Task: estimate the hybrid DFT (HSE06) result for MgSn(BO3)2 in R-3.
Answer: computed band gap Eg 5.84 eV

Task: estimate the r2SCAN+rVV10 result for As2CaIn2 in P63/mmc.
Answer: atomic volume 26.4 Å³ per atom

Q: What does DFT (r2SCAN) give for an O4PbZr(112) slab in I41/a?
A: The specific surface energy is 1.08 J/m^2.

Task: estimate the r2SCAN+rVV10 result for Al3Ti4 in I4/mmm.
Answer: formation energy from the elements -0.38 eV atom⁻¹

Q: What does DFT (r2SCAN) give for a Ga5Rh3Tb2(211) slab in Ibam?
A: The specific surface energy is 1.51 J/m^2.

Q: What does DFT (r2SCAN) give for CrFeP in Pnma?
A: The maximum on-site magnetic moment is 2.64 μ_B, the μ0M is 0.00 T and the energy advantage of parallel spin alignment over the best alternative arrangement is -295 meV per magnetic atom.

Task: estimate the DFT (r2SCAN) result for Au8Sr3 in Immm.
Answer: formation energy from the elements -0.65 eV atom⁻¹

Q: What does DFT (r2SCAN) give for a GaOTi3(130) slab in Cmcm?
A: The specific surface energy is 1.68 J/m^2.

Task: estimate the DFT (r2SCAN) result for double perovskite Cs2F6NaSc.
Answer: formation energy from the elements -3.59 eV atom⁻¹

Task: estimate the DFT (r2SCAN) result for double perovskite strontium yttrium tantalate.
Answer: ρ_calc 6.38 g/cm^3, decomposition energy (negative if stable) -45 meV atom⁻¹ and cohesive energy 6.74 eV atom⁻¹

Q: What does DFT (r2SCAN) give for Fe3IrSc2 in P63/mmc?
A: The net magnetic moment μ is 1.06 μ_B/atom.

Q: What does DFT (r2SCAN) give for B1 scandium monosulphide?
A: The shear modulus is 59 GPa and the Young's modulus (Y) is 149 GPa.

Task: estimate the DFT (r2SCAN) result for Sr3GeN3 in R-3.
Answer: shear modulus 42 GPa and Young's modulus (Y) 105 GPa

Q: What does r2SCAN+rVV10 give for BaMo4O16Sb2 in C2/c?
A: The bulk modulus K is 34 GPa.

Q: What does r2SCAN+rVV10 give for an In7NdPt2(116) slab in I4/mmm?
A: The specific surface energy is 1.13 J/m^2.

Q: What does r2SCAN, at 300 K with vibrations give for zircon-type hafnium(IV) silicate?
A: The vibrationally corrected r²SCAN volume at 300 K is 10.85 Å³ per atom.
In the lab, HfSiO4 (I41/amd) shows a volume of 10.73 Å³/atom (diffraction).

Task: estimate the DFT (r2SCAN) result for a GaPtTi6(201) slab in Pm-3.
Answer: specific surface energy 2.11 J/m^2

Q: What does DFT (r2SCAN) give for Cu2Ga4Hf3 in Cm?
A: The formation energy from the elements is -0.46 eV atom⁻¹.

Task: estimate the r2SCAN+rVV10 result for beta-divanadium pentoxide.
Answer: formation energy from the elements -2.49 eV atom⁻¹
Measurements on V2O5 (Pmmn) find a formation enthalpy of -373 kcal/mol, or -2.311 eV/atom (298 K).

Q: What does DFT (r2SCAN) give for a fluorite-type AuIn2(110) slab?
A: The electron work function is 4.34 eV.

Task: estimate the DFT (r2SCAN) result for an In5RbS8(201) slab in C2/m.
Answer: E_vac − E_VBM 5.47 eV

Q: What does hybrid DFT (HSE06) give for Ba2I5Rb in P21/c?
A: The computed lowest direct bandgap is 4.73 eV.

Task: estimate the AFQMC on cohesion (with the RPA's size correction) result for lithium borofluoride in P3121.
Answer: AFQMC cohesive energy 5.03 eV atom⁻¹ and relative correlation contribution to the cohesive energy 23 %

Task: estimate the hybrid DFT (HSE06) result for Bi2Sn3Te6 in R-3m (remark: without spin-orbit coupling).
Answer: computed band gap Eg 0.56 eV